Calculated properties

## Pd2NiPtGe2 in No. 115
DFT (PBEsol) results
volume: 14.4 A^3/atom

## ordered Ta0.5Nb0.5B2 in No. 191
DFT (PBEsol) results
volume: 9.1 A^3/atom

## PbCd3Se2S2 in No. 1, ordered, space group Cm, 64% unlike pairs
SevenNet-l3i5 (machine-learned potential) results
volume: 29.8 A^3/atom

## Hf4C2AsS in P-6m2, -0.5% uniaxial strain along [0001]
PET-OMat-S (machine-learned potential) results
volume: 15.4 A^3/atom

## BN in No. 160
r2SCAN meta-GGA results
volume: 5.9 A^3/atom
experiment: BN (F-43m): volume = 5.91 Å³/atom (diffraction)

## ScZr5 in No. 8, at 2 gigapascals
DFT (PBEsol) results
volume: 22.0 A^3/atom

## ZrAl3-type MnPd3, -1.5% biaxial strain parallel to (001)
SevenNet-0 (machine-learned potential) results
volume: 15.1 A^3/atom
experiment: unstrained MnPd3 (I4/mmm): volume = 14.83 Å³/atom (diffraction)

## Sr2Ca2SiGe in No. 74, +3% biaxial strain parallel to (001)
DFT (PBEsol) results
volume: 31.5 A^3/atom